MACE-MPA-0 (machine-learned potential) predicts that Ge3Sb4 (P31c) has a lowest zone-centre optic mode frequency (negative when imaginary) of 20.26 cm^-1.
SevenNet-0 (machine-learned potential) gives monoclinic WV$_3$Si$_2$Ge$_2$ (#6) (remark: doubtful: it relaxed to a cell whose proportions differ from the given one's by over 8%) a lowest zone-centre optic mode frequency (negative when imaginary) of 69.01 cm^-1.
DFT (PBE) gives cubic TaOs$_2$Al (#225) a lowest zone-centre optic mode frequency (negative when imaginary) of 159.0 cm^-1.
DFT (PBEsol) gives GeSiO4 (Cmmm) (+1.12% shear strain between [001] and [100]) a lowest zone-centre optic mode frequency (negative when imaginary) of 179.1 cm^-1.
EAM (force field) predicts that tetragonal Co$_2$Ni (#140) has a lowest zone-centre optic mode frequency (negative when imaginary) of -47.91 cm^-1.
DFT (PBE) predicts that cubic Ru$_2$Cu (#225) has a lowest zone-centre optic mode frequency (negative when imaginary) of 101.7 cm^-1.
DFT (PBEsol) gives tetragonal PbSrHf$_2$O$_6$ (#99) a lowest zone-centre optic mode frequency (negative when imaginary) of -72.11 cm^-1.
DFT (PBEsol) gives tetragonal PbZrO$_3$ (lead zirconium oxide) (#99) (at the lattice parameters of PbTiO$_3$) a lowest zone-centre optic mode frequency (negative when imaginary) of 66.48 cm^-1, an ε$_∞$ (isotropic average) of 6.652, a n$_∞$ (orientational average) of 2.579 and a n$_e$ − n$_o$ of -0.092. Experiment gives unstrained PbZrO3 (Pbam) an electronic permittivity of 4.8 and a refractive index of 2.16 (at 589 nm, least principal value).
Tersoff (force field) gives orthorhombic ordered Si$_{0.5}$Ge$_{0.5}$ (#44) a lowest zone-centre optic mode frequency (negative when imaginary) of 114.5 cm^-1.
r2SCAN meta-GGA predicts that marcasite-type osmium diphosphide (under uniaxial strain of +0.8% in the [010] direction) has a lowest zone-centre optic mode frequency (negative when imaginary) of 156.5 cm^-1.
Stillinger-Weber (force field) predicts that monoclinic ordered Hg$_{0.25}$Zn$_{0.75}$Se (#8) has a lowest zone-centre optic mode frequency (negative when imaginary) of 60.52 cm^-1.
RPBE gives In3PAs2 (Imm2) a lowest zone-centre optic mode frequency (negative when imaginary) of 55.12 cm^-1.
PET-MAD-S 1.6 (machine-learned potential) predicts that hexagonal Rb$_2$Te (dirubidium telluride) (#194) (under an applied pressure of 4.5 GPa) has a lowest zone-centre optic mode frequency (negative when imaginary) of 57.72 cm^-1.
DFT (PBEsol) gives tetragonal Si$_2$CGe (#115) a lowest zone-centre optic mode frequency (negative when imaginary) of 138.7 cm^-1.
DFT (PBEsol) gives tetragonal GeO$_2$ (germanium oxide) (#141) a lowest zone-centre optic mode frequency (negative when imaginary) of 191.5 cm^-1 and an ε$_∞$ (isotropic average) of 4.037. In experiments on GeO2 (P42/mnm), the electronic permittivity is 4.1 (in the basal plane).
MACE-MPA-0 (machine-learned potential) predicts that tetragonal SrMnCoAs$_2$ (#119) has a lowest zone-centre optic mode frequency (negative when imaginary) of 98.38 cm^-1.
PET-OMat-S (machine-learned potential) gives ilmenite zinc tin trioxide a lowest zone-centre optic mode frequency (negative when imaginary) of 104.7 cm^-1.
DFT-LDA predicts that tetragonal SrAl$_4$ (#139) ((100) plane strained biaxially by +1.6%) has a lowest zone-centre optic mode frequency (negative when imaginary) of 60.74 cm^-1.
DFT (PBEsol) predicts that NiAs-type SnCu (P63/mmc) (-3% uniaxial strain along [0001]) has a lowest zone-centre optic mode frequency (negative when imaginary) of 117.9 cm^-1.
PET-OMAD-S (machine-learned potential) gives Ge2BiIn3Se8 (C222) a lowest zone-centre optic mode frequency (negative when imaginary) of -83.61 cm^-1.
SevenNet-l3i5 (machine-learned potential) predicts that Sn2ZrTiO6 (P4mm) has a lowest zone-centre optic mode frequency (negative when imaginary) of -99.77 cm^-1.
PBE+D3(BJ) predicts that In2SeS (P-6m2) has a lowest zone-centre optic mode frequency (negative when imaginary) of 19.47 cm^-1.
PET-OMat-S (machine-learned potential) predicts that hexagonal ScV$_2$N$_2$Cl (#187) has a lowest zone-centre optic mode frequency (negative when imaginary) of 28.25 cm^-1.
PET-OMat-S (machine-learned potential) gives trigonal ordered AlAs$_{0.5}$Sb$_{0.5}$ (#156) ((0001) plane strained biaxially by -1%) a lowest zone-centre optic mode frequency (negative when imaginary) of 34.36 cm^-1.
DFT (PBEsol) gives tetragonal PNbS$_4$ (#82) ((001) plane strained biaxially by +1%) a lowest zone-centre optic mode frequency (negative when imaginary) of 97.59 cm^-1.
PET-OMAD-S (machine-learned potential) predicts that rhombohedral InGa$_3$Al$_2$N$_6$ (#146) has a lowest zone-centre optic mode frequency (negative when imaginary) of 123.9 cm^-1.
PW91 predicts that cinnabar-type mercury(II) telluride (under an applied pressure of 4 GPa) has a lowest zone-centre optic mode frequency (negative when imaginary) of 50.61 cm^-1.
PET-MAD-S 1.6 (machine-learned potential) predicts that monoclinic ordered HgSe$_{0.75}$Te$_{0.25}$ (#8) has a lowest zone-centre optic mode frequency (negative when imaginary) of 10.98 cm^-1.
DFT-LDA gives tetragonal LuBiSc$_2$O$_6$ (#123) a lowest zone-centre optic mode frequency (negative when imaginary) of -239.3 cm^-1.
DFT-LDA gives wurtzite indium monophosphide (#186) a lowest zone-centre optic mode frequency (negative when imaginary) of 50.83 cm^-1.
PET-OMAD-S (machine-learned potential) predicts that BeZn4S5 (I-4m2) has a lowest zone-centre optic mode frequency (negative when imaginary) of 71.90 cm^-1.
SevenNet-0 (machine-learned potential) gives tetragonal LaBiGa$_2$O$_6$ (#123) a lowest zone-centre optic mode frequency (negative when imaginary) of -184.0 cm^-1.